DFT (PBEsol) gives Sc4PtIr3 (I4/mmm) (remark: without LO-TO splitting) a highest zone-center phonon frequency of 329 cm⁻¹.
DFT (PBEsol) predicts that Al2AsSb (R3m) (remark: without LO-TO splitting) has a highest zone-center phonon frequency of 356 cm⁻¹.
r2SCAN meta-GGA predicts that SrCaO2 (P4/mmm) (P = 8 GPa) (remark: without LO-TO splitting) has a highest zone-center phonon frequency of 420 cm⁻¹.
PET-OMat-S (machine-learned potential) gives WTiSi4 (P4/nmm) (remark: without LO-TO splitting) a highest zone-center phonon frequency of 397 cm⁻¹.
GFN1-xTB (tight binding) predicts that B3N2P (Imm2) (+3.6% biaxial strain in the (100) plane) (remark: without LO-TO splitting) has a highest zone-center phonon frequency of 907 cm⁻¹.
HSE06 hybrid DFT gives MgCd2Se3 (Cmc2_1) (remark: without LO-TO splitting) a highest zone-center phonon frequency of 277 cm⁻¹.
r2SCAN meta-GGA predicts that Ga4AlP3Sb2 (R3m) (fixed Ga4AlAs3Sb2 cell) (remark: without LO-TO splitting) has a highest zone-center phonon frequency of 411 cm⁻¹.
DFT (PBEsol) predicts that Ag2MgSiS3Se (Cm) (remark: without LO-TO splitting) has a highest zone-center phonon frequency of 490 cm⁻¹.
PET-OMAD-S (machine-learned potential) predicts that WZrGe2 (P-6m2) (remark: doubtful: it relaxed to a cell whose proportions differ from the given one's by over 8%; without LO-TO splitting) has a highest zone-center phonon frequency of 300 cm⁻¹.
PET-OMat-S (machine-learned potential) gives Mg3Sn3S4Se2 (P3m1) (remark: without LO-TO splitting) a highest zone-center phonon frequency of 321 cm⁻¹.
DFT (PBEsol) gives InSbS (P2_1/m) (remark: without LO-TO splitting) a highest zone-center phonon frequency of 270 cm⁻¹.
HSE06 hybrid DFT gives Fr4ZnP2 (R-3m) (remark: without LO-TO splitting) a highest zone-center phonon frequency of 398 cm⁻¹.
Stillinger-Weber (force field) predicts that Cd2Hg2ZnSe5 (Cm) (fixed Cd2Hg2ZnS5 cell) (remark: without LO-TO splitting) has a highest zone-center phonon frequency of 341 cm⁻¹.
PET-OMat-S (machine-learned potential) gives V3W (Fm-3m) (remark: without LO-TO splitting) a highest zone-center phonon frequency of 277 cm⁻¹.
PET-OMat-S (machine-learned potential) predicts that TiTaCo2Si2 (Amm2) (biaxial ε_∥ = -3.6%, (010) plane) (remark: without LO-TO splitting) has a highest zone-center phonon frequency of 416 cm⁻¹.
r2SCAN meta-GGA predicts that Cs2GaF5 (P4/mmm) (remark: without LO-TO splitting) has a highest zone-center phonon frequency of 508 cm⁻¹.
HSE06 hybrid DFT predicts that CaSn2Sb (P4/mmm) (biaxial ε_∥ = -4.5%, (001) plane) (remark: without LO-TO splitting) has a highest zone-center phonon frequency of 216 cm⁻¹.
HSE06+D3(BJ) predicts that WSCl4 (P-1) (remark: without LO-TO splitting) has a highest zone-center phonon frequency of 593 cm⁻¹.
GAM gives CdHg2ZnTe4 (P-4m2) (biaxial ε_∥ = -2%, (110) plane) (remark: without LO-TO splitting) a highest zone-center phonon frequency of 152 cm⁻¹.
MACE-MPA-0 (machine-learned potential) gives MgHfNi4 (F-43m) (remark: without LO-TO splitting) a highest zone-center phonon frequency of 312 cm⁻¹.
r2SCAN meta-GGA gives In2Ga2AlAs5 (Imm2) (remark: without LO-TO splitting) a highest zone-center phonon frequency of 347 cm⁻¹.
HSE06 hybrid DFT gives KCoO2 (P4/nmm) (remark: not the ground state; without LO-TO splitting) a highest zone-center phonon frequency of 811 cm⁻¹.
SevenNet-0 (machine-learned potential) predicts that Nb2V2CN3 (P2/m) (remark: without LO-TO splitting) has a highest zone-center phonon frequency of 609 cm⁻¹.
SevenNet-l3i5+D3(BJ) (machine-learned potential) predicts that monoclinic arsenic tritelluride (-3% uniaxial strain parallel to [001]) (remark: without LO-TO splitting) has a highest zone-center phonon frequency of 187 cm⁻¹. As measured, unstrained As2Te3 (alpha, monoclinic, C2/m) has a highest zone-centre phonon of 200 cm⁻¹ (powder, 300 K, Raman spectroscopy).
SevenNet-l3i5 (machine-learned potential) gives CaLa2TiO6 (R3) (remark: without LO-TO splitting) a highest zone-center phonon frequency of 648 cm⁻¹.
DFT (PBEsol) predicts that CaYCuGa (F-43m) (remark: without LO-TO splitting) has a highest zone-center phonon frequency of 206 cm⁻¹.
DFT (PBEsol) predicts that NaLiTeO4 (I-4) (+1.6% uniaxial strain parallel to [110]) (remark: without LO-TO splitting) has a highest zone-center phonon frequency of 769 cm⁻¹.
SevenNet-l3i5 (machine-learned potential) gives Hf2TaTi3N6 (R32) (remark: without LO-TO splitting) a highest zone-center phonon frequency of 661 cm⁻¹.
DFT (PBEsol) gives CuPN2 (I-42d) (remark: without LO-TO splitting) a highest zone-center phonon frequency of 980 cm⁻¹.
r2SCAN meta-GGA predicts that Zr2Ir (I4/mcm) (+4.5% shear strain between [100] and [001]) (remark: without LO-TO splitting) has a highest zone-center phonon frequency of 203 cm⁻¹.
r2SCAN meta-GGA predicts that B19 TiPd (applied [001]–[100] shear of +1.12%) (remark: without LO-TO splitting) has a highest zone-center phonon frequency of 245 cm⁻¹.
MACE-MPA-0 (machine-learned potential) gives HfMn3P2 (I4mm) (on the lattice of HfTi3P2) (remark: without LO-TO splitting) a highest zone-center phonon frequency of 283 cm⁻¹.